crystal, symmetry, theory, result, lab value
orthorhombic B2O3 (boron oxide), "Pbcn, #60", r2SCAN, electronic permittivity by r2SCAN 2.89, -
double perovskite Ba2LuNbO6, -, r2SCAN, volume 14.7 Å³/atom, -
rhombohedral LiYSe2, "R-3m, #166", r2SCAN, density 4.55 g/cm³; energy above competing phases -53 meV/atom, -
trigonal BaHfF6 (barium hexafluorohafnate), "P-31c, #163", HSE06, magnetic moment 0.00 μB/atom, -
Ba2CrOsO6, R-3m, r2SCAN, largest atomic moment 2.18 μB; magnetisation 0.00 T, -
tetragonal Rb4FeSbCl12, "P4/mmm, #123", r2SCAN+U+rVV10, volume 27.3 Å³/atom, -
Sr2MnGe2O7 melilite, -, r2SCAN+U, calculated band gap 2.49 eV, "band gap = 3.5 eV (powder, diffuse reflectance)"
monoclinic Li2CuCl4 (dilithium tetrachlorocuprate), "C2/m, #12", r2SCAN, formation energy -1.50 eV/atom, -